First-principles data

Within r²SCAN on r²SCAN+rVV10 geometries, the reaction Si-O + H2O → Si-OH + H-O of one molecule with one Si-O bond in organosilicate glass (SiCOH) with 25% of the bridging O atoms replaced by CH2 (Si32C16O48H32 supercell) (on average for 3 bonds taken as representative) (remark: the same calculation in r2SCAN+rVV10 missed its lab check on reaction energies; the glass is a bond-switching model) is found to have a reaction energy ΔE referenced to the isolated molecule and the bare glass, negative if favorable of 0.93 eV.

Within r²SCAN, an O atom (bonded to 2 In and 1 Zn; to 3 In and 1 Zn without the defect; 3.78 Å from the defect) at an O vacancy holding two H (charge +2; as one H on metal and a hydroxyl; the missing O was bonded to 2 In, 1 Ga and 1 Zn; nearest metals Ga at 1.9 Å, Zn at 2.1 Å, In at 2.3 Å, In at 2.5 Å and Zn at 3.3 Å) in amorphous InGaZnO4 (cooled at 3 K/ps) (remark: not checked against measurements; a learned potential made the glass; without the cell's charged background, about 0.2 eV higher per unit of positive charge; with the core hole its sign may differ) is found to have an O 1s binding energy shift without final-state effects, relative to the O average in the defect-free film of -0.43 eV and a change in the atom's initial-state O 1s binding energy on introducing the defect of -0.27 eV.

Within transition-state theory on HSE06-D3(BJ)//r²SCAN+rVV10, the reaction PhSH → SPh* + H* (by S-H scission; PhSH = benzenethiol) on amorphous HfO2 with 6.7 OH per nm² (1.19 nm² cell, gas at 10 Pa) (remark: r2SCAN+rVV10 missed its lab check on sticking probabilities; one patch of a glass that a learned potential made; the product can fall back, so it assumes a further step that takes 1 s; with estimated vibrations) is found to have a log10(r_net / s⁻¹) per site at 150 °C, competing reactions neglected of 0.2, a log10(r_net / s⁻¹) per site at 250 °C, competing reactions neglected of -2.1, a log10(r_net / s⁻¹) per site at 350 °C, competing reactions neglected of -4.0 and a log10(r_net / s⁻¹) per site at 450 °C, competing reactions neglected of -5.3.

Within RPBE//rev-vdW-DF2, Mo4O11 (molybdenum oxide) [P2_1/c] (remark: not checked against measurements; has imaginary modes; its phonons are doubtful) is found to have an enthalpy of formation at 298 K from solid Mo and O2 gas at 1 bar (harmonic approximation) of -1.851 eV per atom.

The initial uptake of MoCl5 with no inhibitor on bare Mo(110) versus β-Si3N4(0001) with 6.0 OH and 6.0 NH per nm² (precursor at 10 Pa) was studied in transition-state theory on optB88-vdW//r²SCAN+rVV10 (no better than guessing on published processes) (remark: r2SCAN+rVV10 missed its lab check on sticking probabilities; first steps on ideal surfaces, not a film's selectivity; the slab has a lower form; this approach missed its lab check on selectivity; uptake on Mo(110) may be too high; uptake on hydroxylated Si3N4 may be too high), where its decades of uptake selectivity, Mo(110) over hydroxylated Si3N4, at 400 °C equals 4.2 and its decades of uptake selectivity, Mo(110) over hydroxylated Si3N4, at 550 °C equals 4.2.

Within r²SCAN+rVV10 with HSE06 band edges, a Co-for-Mo substitution (Co_Mo) in 2H-MoS2 (remark: such peaks were too low in GaN; this method missed its lab check on levels) is found to have a luminescence band maximum for radiative capture of an electron by the defect with charge 0 of 0.69 eV.

Within a collision-limit estimate on PBE0-D3(BJ), the gas-phase reaction Ba(NEt2)2 → Ba(NEt2) + NEt2 (remark: not checked against measurements) is found to have a log10 of an upper bound on the high-pressure rate constant in s⁻¹ at 200 °C of -8.4, a log10 of an upper bound on the high-pressure rate constant in s⁻¹ at 300 °C of -3.5 and a log10 of an upper bound on the high-pressure rate constant in s⁻¹ at 400 °C of -0.1.

Sc on Mg's site in MgO [Fm-3m] (in its lowest form at each charge) was studied in DD-r²SCAN (remark: not checked against measurements), where its elastic dipole P at charge +1, Fermi level at the valence band maximum, with P_ij = P δ_ij (positive for expansion of the host) equals 5.3 eV.

the reaction cyclo[C(CH2CH3)(SiH2)CHCHCHCH]* → (EtCp)* + SiH2* on Ni/Si-terminated NiSi(010) (axes b < a < c) was studied in optB88-vdW//rev-vdW-DF2 (remark: the same calculation in rev-vdW-DF2 missed its lab check), where its activation barrier relative to the adsorbed reactant equals 0.78 eV.

Within LAK on r²SCAN geometries, an H atom (neighbours Ga at 1.60 Å (which has 3 O), Zn at 1.96 Å (4 O); nearest O at 2.34 and 2.46 Å) at interstitial H (charge -1; as H on metal; nearest metals Ga at 1.6 Å, Zn at 2.0 Å, In at 2.7 Å, Zn at 3.0 Å and Zn at 3.3 Å) in amorphous multicomponent oxide with In, Ga and Zn cations in a mole ratio of 4:2:3 (remark: such values missed their lab check, which had only other elements; a learned potential made the glass; usually not the lowest form at this charge) is found to have a ²H quadrupole coupling C_Q (eQV_zz/h) of 0.061 MHz and a quadrupole asymmetry parameter η of 0.43.

Within r²SCAN, a suspended (111)-oriented film, 0.48 nm in thickness, of Nb [Im-3m] (5-layer slab) (remark: not checked against measurements) is found to have an excess energy with respect to bulk at 0 K of 1.181 eV per atom and a surface excess energy based on nominal area at 0 K of 2.48 J/m^2.

Within PBEsol at r²SCAN's lattice, the H interstitial complexed with a B vacancy (H_i–V_B) in c-BN (charge 0, C3v symmetry, local vibrational mode: the only one, mainly a stretch of N-H) is found to have a harmonic vibrational frequency of 3099 1/cm.

the reaction Al(CH3CH(CH2)CH3)2(CH2CHCH2)* → Al(CH3CH(CH2)CH3)(CH2CHCH2)* + CH3CH(CH2)CH3* on Al/Ni-terminated NiAl(110) was studied in RPBE//rev-vdW-DF2 (remark: the barrier may be far too high, as the path may not begin at the reactant's lowest pose; the reactant is unbound in this method, so this means little), where its activation barrier relative to the adsorbed reactant equals 0.51 eV.

When Ag2ScAl (Fm-3m) is measured, a = 6.564 Å (diffraction). Ag2ScAl intermetallic [Fm-3m] was studied in GGA-PBEsol, where its lattice constant a equals 6.511 angstrom.

A Zn-for-La substitution (Zn_La) in hexagonal La2O3 [P-3m1] (charge -1, atom: O with 5 La at 2.42 to 2.81 Å, 3.5 Å from the defect) was studied in PBEsol ΔSCF on r²SCAN geometries (remark: such values missed their lab check), where its oxygen 1s core-electron binding energy minus its value at the same site in the defect-free lattice equals -0.33 eV and its ΔE_B(O 1s) relative to the perfect-crystal O site average equals -0.59 eV.

Within harmonic transition-state theory on optB88-vdW//rev-vdW-DF2, the reaction Ti(N(CH3)2)2Cl2* + AlI2* → Ti(N(CH3)2)2Cl* + AlClI2* on Al-terminated γ-TiAl(110) (remark: the same calculation in rev-vdW-DF2 missed its lab check on barriers; a lower minimum lies just before the saddle) is found to have a log10 of the forward reaction rate per site in s⁻¹ at unit coverages and 200 °C of 9.0, a log10 of the forward reaction rate per site in s⁻¹ at unit coverages and 300 °C of 9.8 and a log10 of the forward reaction rate per site in s⁻¹ at unit coverages and 400 °C of 10.3.

Within GGA-PBEsol, GaN in the NaCl (B1) structure containing 50% indium on the metal sites (unstressed, disorder represented by a single Ga24In24N48 quasirandom cell) (remark: the same calculation in HSE06 missed its lab check) is found to have a computed bandgap (counting any defect levels) of 0.5 eV.

the reaction CH3CNCH3* → CH3NCCH2* + H* on Sc/Si-terminated ScSi(010) (axes c < a < b) was studied in RPBE//rev-vdW-DF2 (remark: the program warned about an electronic state), where its activation barrier relative to the adsorbed reactant equals 1.14 eV.

A C atom (in C3H7Cl3MoO; bonded to 3 H and C; one of 2 alike) of the adsorbed product of the step O-MoCl4* + iPrOH → O-MoCl3(OiPr)* + HCl (earlier: MoCl5 binds at O-H and loses Cl as HCl) on hydroxylated α-cristobalite SiO2(101) (single silanols, 4.9 OH/nm²) (adsorbed at an areal density of 0.61/nm²) was studied in r²SCAN ΔSCF on r²SCAN+rVV10 geometries (remark: not checked against measurements; the product may have lower forms), where its core-level C 1s binding-energy shift (relative to C bonded to 3 H and C in gaseous iPrOH) equals -0.10 eV, its initial-state part of the C 1s shift (relative to C bonded to 3 H and C in gaseous iPrOH) equals 0.81 eV and its final-state (screening) part of the C 1s shift (relative to C bonded to 3 H and C in gaseous iPrOH) equals -0.91 eV.

Within HSE06 ΔSCF on r²SCAN geometries, F on O's site next to S on O's site in beta-Ga2O3 [C2/m] (charge +1, on the O site with 3 Ga at 1.84 to 1.94 Å, atom: F with 3 Ga at 1.95 to 2.22 Å, part of the defect) (remark: such values missed their lab check, which had only other elements) is found to have a F 1s core-level shift with respect to F_O in the +1 charge state of -0.13 eV.

Within GGA-PBEsol, a (110) superlattice composed of the perovskites SrTiO3 and BaZrO3 (alternating 2 and 2 cation planes, zero stress, space group P2) (remark: not checked against measurements) is found to have a minimum Γ-point optical phonon wavenumber (40-atom cell, without LO/TO splitting) of 36 1/cm and a highest optical phonon frequency at q = 0 (40-atom cell, no non-analytical correction) of 809 1/cm.

one Ta atom on free-standing pristine monolayer 1T-PtS2 (where it lands, in a periodic sheet of 48 atoms) was studied in r²SCAN+rVV10 (remark: the spin state depends on the k-mesh), where its energy of the highest occupied state referenced to the atom-side vacuum level equals -5.28 eV and its lowest unoccupied molecular orbital (LUMO) energy with respect to the vacuum on the atom's side of the sheet equals -4.94 eV.

Within r²SCAN ΔSCF, an O atom (bonded to 3 Hf at 1.99 to 2.12 Å; 3.0 Å from the defect's centre; 4.3 Å into the monoclinic HfO2(001) from the electrode's outer plane) at Al on Hf's site (2.8 Å into the monoclinic HfO2(001) from the electrode's outer plane) in a stack of monoclinic HfO2(001) between Ti3AlC(001) electrodes (remark: atoms' shifts narrowly missed their lab check; one small model of the interface; the stack's own moments are left out) is found to have an O 1s binding energy shift with respect to the same atom without the defect of -0.65 eV.

the reaction H2* → 2 H* on Mo(110) precovered with 10.7 H per nm² (1.12 nm² cell) was studied in harmonic transition-state theory on optB88-vdW//rev-vdW-DF2 (remark: the same calculation in rev-vdW-DF2 missed its lab check on clean surfaces' barriers; it may split as it lands), where its log10(k_1/s⁻¹), forward step, T = 200 °C equals 13.0, its log10(k_1/s⁻¹), forward step, T = 300 °C equals 12.9 and its log10(k_1/s⁻¹), forward step, T = 400 °C equals 12.9.